DFT results

r2SCAN+D4 gives InAlPSb (Pmm2) (under 1.5 GPa pressure) a volume per atom of 26 Å³/atom.

Experimentally, ZrAs (P63/mmc) at ambient pressure has a volume of 20.16 Å³/atom (diffraction). DFT (PBEsol) gives TiP-type zirconium monoarsenide (P63/mmc) (under 5 GPa pressure) a volume per atom of 19 Å³/atom.

DFT-LDA predicts that Ca2AgInTe4 (I-42m) has a volume per atom of 36 Å³/atom.

DFT (PBEsol) predicts that SnGe2SiSe8 (P-4) has a volume per atom of 27 Å³/atom.